LiSrBO3 (P21/c): theory against experiment

Volume: calculated: DFT (PBEsol) 11.62 Å³/atom; r²SCAN0 11.55 Å³/atom; DFT (PBE) 12.14 Å³/atom; r²SCAN+D4 11.53 Å³/atom; revPBE+D3 11.67 Å³/atom; DFT-LDA 11.03 Å³/atom; PBE+D3 11.7 Å³/atom; vdW-DF2 12.44 Å³/atom; HSE06 hybrid DFT 11.82 Å³/atom; r2SCAN meta-GGA 11.7 Å³/atom; BLYP 12.49 Å³/atom; r²SCANh 11.64 Å³/atom; PBE0 11.81 Å³/atom; vdW-DF3-opt2 11.65 Å³/atom | expt.: 11.64 Å³/atom (diffraction)